Simulation summary

Neutral antisite niobium on the vanadium sublattice in tetragonal Nb₂VCN₂ (No. 139) (30-atom cell) was studied in LDA (VWN), where its density of states within about 0.4 eV of the Fermi level equals 0.520 states/eV per atom. trigonal ordered AlAs₀.₅Sb₀.₅ (112̄0) (No. 156) (6.3 Å film) was studied in r²SCAN, where its ionization energy equals 5.35 eV. Within rev-vdW-DF2, a gallium substitutional on tin in rhombohedral SnPS₃ (No. 148) (1 in 6) (remark: doubtful) is found to have a net spin moment of the cell of 0.250 μB and a largest spin moment on one atom of 0.062 μB. Within PBEsol, the (11-20) surface of TiNbC2 (R-3m) (6.2 Å film) is found to have a density of states within about 0.2 eV of the Fermi level of 0.556 states/eV per atom. Within rev-vdW-DF2, a neutral native carbon interstitial in rhombohedral C (No. 166) (36-atom cell) is found to have a largest shift of a host atom of 0.146 Å. Within PBE, orthorhombic Mo₃Fe₂CoB₃ (No. 38) (remark: doubtful: it includes the strain energy of another functional's geometry) is found to have a formation energy of -0.38 eV/atom. Within EAM (force field), hexagonal WPb₂ (No. 180) is found to have a volume of 25.9 Å³/atom. Within LDA, Ba2IrO4 (I4/mmm) is found to have a density of states within about 0.4 eV of the Fermi level of 0.425 states/eV per atom. A neutral tungsten vacancy in orthorhombic WFe₂B₃ (No. 38) (36-atom cell, from the pure elements) was studied in MACE-MPA-0 (machine-learned potential), where its formation energy equals 2.03 eV. Within revTPSS, monoclinic TaWTi₆C₈ (No. 10) is found to have a density of states within about 0.4 eV of the Fermi level of 0.257 states/eV per atom. A sheet of trigonal HfSeTe (No. 156) (1 layer) was studied in LDA (remark: doubtful: it includes the strain energy of another functional's geometry), where its formation energy equals -1.00 eV/atom. Within rev-vdW-DF2, a sheet of monoclinic MnPSe₃ (No. 12) (1 layer) is found to have a cleavage energy of 0.30 J/m2. Within PBEsol, monoclinic AlBN₂ (010) (No. 8) (6.8 Å film) is found to have an ionization energy of 4.66 eV. hexagonal Ni₃CuSn₂ (112̄0) (No. 187) (8.6 Å film) was studied in PBE, where its surface energy equals 0.76 J/m2. trigonal ordered Ga₀.₅Al₀.₅P (112̄0) (No. 156) (5.8 Å film) was studied in HSE06@PBE, where its ionization energy equals 6.18 eV. beta-Si₃N₄ (0001) (No. 176) (7.3 Å film) was studied in revPBE+D3(BJ), where its electron affinity equals 3.67 eV. When Si3N4 (amorphous) is measured, the electron affinity is 2.1 eV. orthorhombic Ca₂Cd₂SbAsI₂ (No. 42) was studied in WC, where its calculated band gap equals 1.08 eV. The (11-20) surface of NbSiC2 (R3m) (4.8 Å film) was studied in PBE, where its work function equals 4.25 eV. An aluminum substitutional on germanium (next to 3 Ge and 1 Si) in trigonal Ge₃Si₂C (No. 156) (1 in 12) was studied in PET-OMAD-S (machine-learned potential), where its substitution energy equals 0.46 eV. chalcopyrite-type ZnGeP₂ (110) (7.7 Å film) was studied in LDA (remark: doubtful: it includes the strain energy of another functional's geometry), where its surface energy equals 1.03 J/m2. beta-GaS (P63/mmc) was studied in PBE+D3(BJ), where its mean electron effective mass equals 0.58 m_e. An oxygen substitutional on phosphorus (next to 1 Mg and 3 Sn) in trigonal MgSnP₂ (No. 156) (1 in 18) was studied in PBE (remark: doubtful), where its net spin moment of the cell equals 0.499 μB and its largest spin moment on one atom equals 0.038 μB. Cl substituting for S (site 3 of 4) in HfSnS4 (P3m1) (1 in 16) was studied in LDA (remark: doubtful: it includes the strain energy of another functional's geometry), where its substitution energy equals -0.37 eV. Within PBEsol, rhombohedral ScInAl₂O₆ (No. 146) is found to have a density of 4.989 g/cm³, a mean distance to the nearest neighbour of 1.963 Å, a lattice constant a of 5.127 Å, a lattice constant c of 13.59 Å and a mean distance from Al to its 6 nearest neighbours of 1.952 Å. Within PET-OMat-S (machine-learned potential), tetragonal WAl₄ (No. 87) is found to have a formation energy of -0.14 eV/atom. Within r²SCAN, a neutral native silicon interstitial in triclinic SnSi₅C₄Ge₂ (No. 1) (24-atom cell) is found to have a largest shift of a host atom of 1.127 Å. rhombohedral HgSiN₂ (No. 160) was studied in PBEsol, where its lattice constant a equals 3.116 Å and its lattice constant c equals 17.61 Å. Within PBE+D2, a silicon substitutional on phosphorus (site 1 of 3) in monoclinic ordered GaP₀.₇₅As₀.₂₅ (No. 8) (16.7% Si) is found to have a calculated widest gap near the Fermi level of 0.613 eV and a calculated gap between filled and empty levels of 0.000 eV. Experiment gives GaP0.75As0.25 (alloy, F-43m) a band gap of 2.12 eV (300 K, indirect, single-crystal epitaxial film, optical measurement). CrSiTe3 (R-3) was studied in LDA (VWN), where its net magnetic moment equals 0.60 μB/atom. Experimentally, it has a saturation moment per atom of 0.56 μB (single crystal, 2 K, vibrating sample magnetometry). Within optB86b-vdW, a nitrogen substitutional on oxygen in rhombohedral AuInO₂ (No. 166) (25% N) is found to have a density of states within about 0.4 eV of the Fermi level of 0.464 states/eV per atom. Within PBEsol, tetragonal Mn₂FeNi (No. 123) is found to have an elastic constant C12 of 181.9 GPa, an elastic constant C13 of 157.6 GPa, an elastic constant C33 of 227.3 GPa, an elastic constant C44 of 138.8 GPa, a largest spin moment on one atom of 2.800 μB and a Poisson's ratio (Hill average) of 0.310. Within PBE, orthorhombic Si₂CGe (100) (No. 31) (4.9 Å film) is found to have a work function of 5.12 eV.